| Compound | Symmetry | System | Theory | Remark | Result | lab value |
|---|---|---|---|---|---|---|
| NaSmS2 | R-3m | - | LDA | - | volume 22.0 Å3/atom | - |
| hexagonal La2O3 | P-3m1 | -1.5% biaxial strain in the (0001) plane | PBE+D3(BJ) | without LO-TO splitting | top zone-centre optical mode 439 cm^-1 | unstrained La2O3 (P-3m1): highest zone-centre phonon = 408 cm⁻¹ (single crystal, Raman spectroscopy) |
| SnS | - | sheet, -1.5% biaxial strain in its plane | r2SCAN | doubtful: it relaxed to a cell whose proportions differ from the given one's by over 8% | E_strain 2.747 meV/atom; mean in-plane stress (σxx + σyy)/2 (negative in compression) -0.688 N/m | - |
| SnCdO2 | P4mm, tetragonal | constrained to the SnZnO2 lattice | optB88-vdW | - | calculated electronic band gap 0.52 eV | - |
| h-BN | P63/mmc | +0.75% uniaxial strain along [0001] | LDA | - | calculated electronic band gap 3.40 eV | unstrained BN (hexagonal, P63/mmc): band gap = 5.95 eV (single crystal, direct, estimated from experiment) |
| Y3In2Al3N8 | Cm, monoclinic | - | PBEsol | - | volume 11.7 Å3/atom | - |
| TiVO4 | I-4m2, tetragonal | at p = 12 GPa | PBEsol | - | volume change -7.222 % | - |
| Fe3Pd2 | I4/mmm, tetragonal | - | PBE | - | average DOS within approximately ±0.2 eV of the Fermi level 0.716 states/eV per atom; spin polarization P close to the Fermi level -61.98 %; largest on-site spin moment 2.970 Bohr magnetons | - |
| Pb5Zr3Ti2O15 (PZT 60/40) | R3m, rhombohedral | +2.4% biaxial strain in (0001), no Poisson relaxation | PBE | doubtful | directionally averaged hole effective mass (harmonic mean) 0.987 m₀ | - |
| NiGe (nickel germanide) | P63/mmc, hexagonal | - | SCAN | - | calculated electronic band gap 0.00 eV | - |
| Cr3MnNi2B4 | Cmcm, orthorhombic | - | PBE | - | cell length a 2.988 angstrom; b 9.438 angstrom; c-axis lattice parameter 12.50 angstrom | - |
| Co4NiSi10 | I4/mmm, tetragonal | (110) in-plane biaxial strain of -1% | PET-OMat-S (machine-learned potential) | - | volume 12.8 Å3/atom | - |
| TaV7N8 | Fmm2, orthorhombic | - | PET-OMat-S (machine-learned potential) | - | lowest zone-centre optic mode frequency (negative when imaginary) 222.4 cm^-1 | - |
| Ce3HfO8 | C2/m | - | r2SCAN | doubtful | me* 6.11 m₀ | - |
| K2PtF6 (potassium hexafluoroplatinate(IV)) | P-3m1, trigonal | - | optB88-vdW | doubtful | me* 3.20 m₀ | - |
| TiTaCr2C2 | P4mm, tetragonal | - | LDA | - | average DOS within approximately ±0.2 eV of the Fermi level 0.423 states/eV per atom | - |
| Pt2HgTe3 | P-3m1, trigonal | (0001) in-plane biaxial strain of -1% | r2SCAN | - | calculated electronic band gap 0.00 eV | - |
| MnRh | Pm-3m, cubic | (001) in-plane biaxial strain of +1% | PBE | - | average DOS within approximately ±0.2 eV of the Fermi level 0.774 states/eV per atom; spin polarization P close to the Fermi level 77.62 %; largest on-site spin moment 3.414 Bohr magnetons; E_strain 2.586 meV/atom; mean in-plane stress (negative in compression) 2.506 GPa | unstrained MnRh (tetragonal CuAu (L1_0) type, P4/mmm): ordered moment = 2.3 μB (for Mn, 77 K, neutron diffraction) |
| InB5P6 | Cm, monoclinic | - | PET-OMAD-S (machine-learned potential) | - | lowest zone-centre optic mode frequency (negative when imaginary) 79.46 cm^-1 | - |
| VTaNb2N4 | P3m1, trigonal | P3m1 configuration, 14% heteroatomic pairs | PBEsol | - | average DOS within approximately ±0.4 eV of the Fermi level 0.179 states/eV per atom; E_rel (reference: P3m1 ordering, 9% unlike pairs) 0.389 meV/atom | - |
| NbSSe | - | 2D sheet | rSCAN | - | average DOS within approximately ±0.2 eV of the Fermi level 0.918 states/eV per atom | - |
| SnS2 (tin disulfide) | I-42d, tetragonal | - | PBEsol | - | volume 27.5 Å3/atom | - |
| T-La2CuO4 | I4/mmm | +3% biaxial strain in the (001) plane | LDA | - | calculated electronic band gap 0.00 eV | - |
| Mg2PI | R3m, rhombohedral | - | PBE+D3(BJ) | doubtful | ⟨ε∞⟩ 5.735 | - |